| compound | symmetry | case | method | result | expt. |
|---|---|---|---|---|---|
| CdPd5Zn2 | P4/mmm | - | MACE-MPA-0 (machine-learned potential) | atomic volume 15.6 A^3/atom | - |
| Ti2RuNi2Si5 | P4/mmm | - | PET-OMat-S (machine-learned potential) | lowest optical phonon frequency at Γ (imaginary shown as negative) 61.86 cm-1 | - |
| HfZr2TiN4 | Pmmm | - | HSEsol | calculated electronic band gap 0.00 eV | - |
| La4Sc2O | I4/mmm | - | DFT (r2SCAN) | D_calc 5.069 g cm⁻³; average nearest-neighbour interatomic distance 2.797 Å; unit cell dimension a 5.034 Å; unit cell dimension c 17.10 Å; mean bond length between the Sc site and its 9 nearest neighbours 3.538 Å | - |
| Ce2YMn4Sn4 | Immm | - | DFT-PBEsol | net magnetization 0.97 Bohr magnetons per atom | - |
| Ru9Pt | P-6m2 | 10 GPa | LAK | density of states N(E) averaged over approximately EF ± 0.2 eV 0.815 states/eV per atom | - |
| SbNiF6 | R-3 | 4.5 GPa | SCAN | calculated electronic band gap 0.00 eV | - |
| 2H-NbS2 | - | (0001) in-plane biaxial strain of +0.75% | r²SCAN+D3(BJ) | out-of-plane strain ε⊥ for the (0001) orientation -0.338 % | - |
| ordered WS1.75Te0.25 | P3m1 | - | GFN1-xTB (tight binding) | electron effective mass 0.94 m0 | - |
| C4H12Cl2PtS2 | P2_1/c | 0.5 GPa | HSE06+D3 | unit cell dimension a 8.254 Å; b 5.904 Å; unit cell dimension c 11.10 Å; D_calc 2.756 g cm⁻³; average nearest-neighbour interatomic distance 1.327 Å; shortest C–X distance (X in the first shell) 1.086 Å | C4H12Cl2PtS2 (P21/c): a = 8.486 Å (295 K, synchrotron powder diffraction, on the paper's own axes) |
| BaPtSi3 | I4mm | (001) in-plane biaxial strain of -1.5% | DFT (r2SCAN) | out-of-plane strain ε⊥ for the (001) orientation 1.078 % | - |
| Pt2CuAl | P2/m | - | MACE-MPA-0 (machine-learned potential) | compression modulus 186 GPa | - |